## Hf1 Pt2 Sn1 (Fm-3m, no. 225)
MACE-MPA-0 (machine-learned potential) results
remark: without LO-TO splitting
highest zone-center phonon: 143 cm-1

## rock-salt CaO (Fm-3m, no. 225)
PBE results
bulk modulus: 106 GPa
observed: bulk modulus = 111 GPa (300 K)

## ordered In0.5Ga0.5N (R3m, no. 160), +3.6% uniaxial deformation along [0001]
LDA results
volume: 13.5 Å³/atom

## K1 O2 Rh1 (R-3m, no. 166)
PBEsol results
electron effective mass: 1.01 m_e

## Hf2 Pd1 (I4/mmm, no. 139), -1% isotropic strain within the (001) plane
PBEsol results
density of states within about 0.2 eV of the Fermi level: 0.630 states/eV per atom
mean Fermi velocity: 4.577 10⁵ m/s
Drude plasma energy (mean over directions): 4.722 eV
Drude plasma energy (in the basal plane): 4.754 eV
Drude plasma energy (along c): 4.656 eV
resistivity times mean free path, ρλ (mean over directions): 11.98 10⁻¹⁶ Ω m²

## rock-salt NbC, P = 3 GPa
PBEsol results
resistivity at 300 K: 17.1 μΩ cm
observed: NbC (cubic, Fm-3m) at ambient pressure: resistivity = 51 μΩ cm

## 2H-SiC (P63mc), -0.75% biaxial strain in the (10-10) plane
EDIP (force field) results
remark: without LO-TO splitting
highest zone-center phonon: 1100 cm-1
observed: unstrained SiC (3C (zinc blende), F-43m): highest zone-centre phonon = 797.5 cm⁻¹ (292 K, FTIR reflectance)

## hexagonal InGaO3, under uniaxial strain of +1.6% in the [0001] direction, other dimensions fixed
PBEsol results
lowest optical phonon at the zone centre (negative if imaginary): 80.71 cm⁻¹